{"formula": "monoclinic Sn3TaS5TeSe2", "sg": "Pm", "xc": "DFT-LDA", "density of states within about 0.4 eV of the Fermi level [states/eV per atom]": 0.233}
{"formula": "SrO2", "sg": "Cmcm", "case": "on the lattice of CaO2", "xc": "HSE06 hybrid DFT", "lowest optical phonon at the zone centre (negative if imaginary) [cm⁻¹]": 47.58}
{"formula": "hexagonal ScPd2Al3 intermetallic", "sg": "P6/mmm", "xc": "PET-OMat-S (machine-learned potential)", "elastic constant C44 [GPa]": 60.90, "Poisson's ratio (Hill average)": 0.286, "longitudinal speed of sound in a polycrystal [km/s]": 5.938, "transverse speed of sound in a polycrystal [km/s]": 3.248, "elastic Debye temperature [K]": 419.9}
{"formula": "orthorhombic RbAg2Cl3 (rubidium silver chloride)", "sg": "Immm", "xc": "SevenNet-l3i5 (machine-learned potential)", "shear modulus (Hill average) [GPa]": 7.32, "Young's modulus (Hill average) [GPa]": 19.94, "Poisson's ratio (Hill average)": 0.363, "longitudinal speed of sound in a polycrystal [km/s]": 2.899, "transverse speed of sound in a polycrystal [km/s]": 1.346, "elastic Debye temperature [K]": 148.8}
{"formula": "tetragonal TiNi2B2 (titanium nickel boride)", "sg": "I4/mmm", "xc": "rVV10", "volume [Å³/atom]": 9.6}
{"formula": "tetragonal KAgBr2 (potassium silver bromide)", "sg": "P4/nmm", "xc": "mBEEF", "formation energy [eV/atom]": -1.21}
{"formula": "orthorhombic Ta3B4 (tantalum boride)", "sg": "Immm", "xc": "r2SCAN meta-GGA", "density of states within about 0.4 eV of the Fermi level [states/eV per atom]": 0.256}
{"formula": "orthorhombic YAuNi intermetallic", "sg": "Imma", "xc": "MACE-MPA-0 (machine-learned potential)", "remark": "without LO-TO splitting", "highest zone-center phonon frequency [cm-1]": 196}
{"formula": "trigonal TiSTe", "sg": "P-3m1", "xc": "optB88-vdW", "lowest optical phonon at the zone centre (negative if imaginary) [cm⁻¹]": 25.38}
{"formula": "monoclinic ZrGe2O6", "sg": "Cm", "xc": "rigid-ion Morse (force field)", "remark": "doubtful", "lowest optical phonon at the zone centre (negative if imaginary) [cm⁻¹]": 181.8}
{"formula": "monoclinic InZn2 intermetallic", "sg": "C2/m", "xc": "DFT (PBEsol)", "formation energy [eV/atom]": 0.11}
{"formula": "cubic ZrPdAgSn intermetallic", "sg": "F-43m", "xc": "HSE12s", "volume [Å³/atom]": 18.6}
{"formula": "KICl2", "sg": "R-3m", "xc": "RPA@r2SCAN", "formation energy [eV/atom]": -1.24}
{"formula": "hexagonal YAlSn intermetallic", "sg": "P-6m2", "xc": "DFT (PBEsol)", "volume [Å³/atom]": 23.1}
{"formula": "tetragonal FeRu3Al4 intermetallic", "sg": "P4/mmm", "xc": "HSE06 hybrid DFT", "volume [Å³/atom]": 13.2}
{"formula": "rhombohedral ordered CdSe0.2Te0.8", "sg": "R3m", "xc": "r2SCAN meta-GGA", "density [g/cm³]": 5.636, "mean distance to the nearest neighbour [Å]": 2.782, "lattice constant a [Å]": 4.580, "mean distance from the Cd site to its 4 nearest neighbours [Å]": 2.805}
{"formula": "cubic FeRhCoSi (iron rhodium cobalt silicide)", "sg": "F-43m", "case": "+1% uniaxial strain along [001]", "xc": "DFT (PBEsol)", "lowest optical phonon at the zone centre (negative if imaginary) [cm⁻¹]": 122.2}
{"formula": "LaNiZn4", "sg": "P-6m2", "xc": "MACE-MPA-0 (machine-learned potential)", "volume [Å³/atom]": 17.2}
{"formula": "rhombohedral AuNiTe2 (gold nickel telluride)", "sg": "R-3m", "xc": "r2SCAN meta-GGA", "resistivity times mean free path, ρλ (in the basal plane) [10⁻¹⁶ Ω m²]": 8.389, "resistivity times mean free path, ρλ (along c) [10⁻¹⁶ Ω m²]": 10.19}
{"formula": "Y2PtAg", "sg": "P4/mmm", "xc": "HSE06 hybrid DFT", "remark": "doubtful: it includes the strain energy of another functional's geometry", "formation energy [eV/atom]": -0.85}
{"formula": "Al6P3As2Sb", "sg": "P3m1", "case": "on the lattice of Ga6P3As2Sb", "xc": "r2SCAN meta-GGA", "calculated band gap [eV]": 0.65}
{"formula": "tetragonal GaAuSiSe4", "sg": "I-4", "xc": "HISS", "calculated smallest direct gap [eV]": 2.527}
{"formula": "cubic GaN", "case": "at 12 GPa", "expt.": "GaN (F-43m) at ambient pressure: highest zone-centre phonon 552 cm⁻¹", "xc": "r2SCAN meta-GGA", "remark": "without LO-TO splitting", "highest zone-center phonon frequency [cm-1]": 590}
{"formula": "α-Ga2O3", "sg": "R-3c", "case": "+3% biaxial strain in the (10-10) plane, other dimensions held", "xc": "r2SCAN meta-GGA", "energy relative to the unstrained cell [meV/atom]": 26.28, "mean in-plane stress, positive in tension [GPa]": 13.75}
{"formula": "rhombohedral ordered Ge0.375Si0.625", "sg": "R3m", "case": "+0.8% uniaxial strain along [0001]", "xc": "HSE12s", "volume [Å³/atom]": 21.1}
{"formula": "monoclinic La2Rh2Ag intermetallic", "sg": "P2/m", "case": "+2.4% biaxial strain in the (001) plane, other dimensions held", "xc": "HSE06 hybrid DFT", "calculated band gap [eV]": 0.00}
{"formula": "cubic Pd2AgSn intermetallic", "sg": "Fm-3m", "xc": "MACE-MPA-0 (machine-learned potential)", "formation energy [eV/atom]": -0.38}
{"formula": "monoclinic SnMg2Te2Se2", "sg": "P2", "case": "at 6 GPa", "xc": "r2SCAN meta-GGA", "lowest optical phonon at the zone centre (negative if imaginary) [cm⁻¹]": 48.75}
{"formula": "NiCuSn2", "sg": "P-3m1", "xc": "r2SCAN+rVV10", "volume [Å³/atom]": 17.5}
{"formula": "orthorhombic Ag2Sr2AsPO8", "sg": "Amm2", "xc": "r2SCAN meta-GGA", "static dielectric constant": 10.3}
{"formula": "tetragonal HfPd6Zn intermetallic", "sg": "P4/mmm", "case": "+1.5% biaxial strain in the (001) plane", "xc": "r2SCAN meta-GGA", "remark": "without LO-TO splitting", "highest zone-center phonon frequency [cm-1]": 208}
{"formula": "Zr2NbCo2", "sg": "Immm", "case": "+2.4% biaxial strain in the (001) plane", "xc": "DFT (PBEsol)", "density of states within about 0.2 eV of the Fermi level [states/eV per atom]": 0.872, "energy relative to the unstrained cell [meV/atom]": 16.06, "mean in-plane stress, positive in tension [GPa]": 6.475}